Computed values

1. SrAuCuSi2 [I-4m2], -1.6% uniaxial strain along [001]: r2SCAN meta-GGA volume per atom 18 Å³/atom
2. 15R-SiC [R3m], +0.8% uniaxial strain along [11-20]: HSE06 hybrid DFT volume per atom 10 Å³/atom; vs experimental value: unstrained SiC (P3m1): volume 10.33 Å³/atom (diffraction)
3. SnZr₃ [P6₃/mmc]: vdW-DF3-opt1 volume per atom 22 Å³/atom; vs experimental value: SnZr3 (Pm-3n): volume 22.31 Å³/atom (diffraction)
4. BiLaNa₂Se₄ [P2/m]: DFT (PBEsol) volume per atom 27 Å³/atom
5. FeAs₂ [I4/mcm]: DFT-LDA volume per atom 14 Å³/atom; vs experimental value: FeAs2 (Pnnm): volume 15.19 Å³/atom (diffraction)
6. Sn₂RbCsO₃ [R3̄m], pressurized to 6 GPa: DFT (PBEsol) volume per atom 21 Å³/atom
7. CdLiAgSiS₄ [I4̄]: DFT (PBEsol) volume per atom 21 Å³/atom
8. MgTiIrRh [F-43m]: BEEF-vdW volume per atom 15 Å³/atom
9. BiScO₃ [Cc], +3% isotropic strain within the (100) plane: DFT (PBEsol) volume per atom 14 Å³/atom; vs experimental value: unstrained BiScO3 (C2): volume 13.73 Å³/atom (diffraction)
10. CaZnGe [Cmcm]: DFT (PBEsol) volume per atom 21 Å³/atom
11. Au₂SrBaSi₄P₆ [Pm]: DFT (PBEsol) volume per atom 22 Å³/atom
12. AlNb5 [Cmmm], at 7.5 GPa: DFT (PBEsol) volume per atom 17 Å³/atom
13. AlIrOsHf [F4̄3m]: DFT (PBEsol) volume per atom 15 Å³/atom
14. ordered In₀.₅Ga₀.₅P [R3m]: PET-MAD-S 1.6 (machine-learned potential) volume per atom 23 Å³/atom
15. InAl3N2As2 [P3m1], at 5 GPa: r2SCAN meta-GGA volume per atom 17 Å³/atom
16. IrVGe [F4̄3m]: HSE06 hybrid DFT volume per atom 16 Å³/atom
17. Sn₂CuAg [P4/mmm]: DFT (PBEsol) volume per atom 19 Å³/atom
18. InLaF₆ [Fm3̄m], -1% isotropic strain within the (001) plane: HSE06 hybrid DFT volume per atom 21 Å³/atom
19. CaHgAsCl [R-3m]: DFT-LDA volume per atom 23 Å³/atom
20. BeBa₃N₂Se [P4/mmm]: DFT (PBEsol) volume per atom 25 Å³/atom
21. Ta₂YLaO₈ [P2], +1.2% isotropic strain within the (001) plane: DFT (PBEsol) volume per atom 13 Å³/atom
22. half-Heusler PtTiGe [F4̄3m]: optB86b-vdW volume per atom 18 Å³/atom
23. NiCuIn [Amm2]: SevenNet-l3i5 (machine-learned potential) volume per atom 16 Å³/atom
24. BaSrLaCa3 [I4/mmm]: HSE12s volume per atom 49 Å³/atom
25. Al₃InN₂Sb₂ [Cm]: HSE06 hybrid DFT volume per atom 21 Å³/atom
26. Nb₂PbO₆ [C2/m], -3% isotropic strain within the (001) plane: DFT (PBEsol) volume per atom 14 Å³/atom; vs experimental value: unstrained Nb2PbO6 (R3m): volume 13.62 Å³/atom (diffraction)
27. AlCaAsO [P6₃mc]: MS-PBEl volume per atom 19 Å³/atom
28. Zn₂GaGe [R3m]: r2SCAN+SOC volume per atom 18 Å³/atom
29. Ga₂In₂S₃Se [Cm], +3% isotropic strain within the (100) plane: SevenNet-0+D3(BJ) (machine-learned potential) volume per atom 26 Å³/atom
30. AlScPAs [R3m], +1% isotropic strain within the (112̄0) plane: MS-B86bl volume per atom 25 Å³/atom
31. Ga₃In₄P₂As₅ [R3m]: DFT (PBEsol) volume per atom 25 Å³/atom
32. LaPtNAs [P4/nmm]: PET-OMat-S (machine-learned potential) volume per atom 19 Å³/atom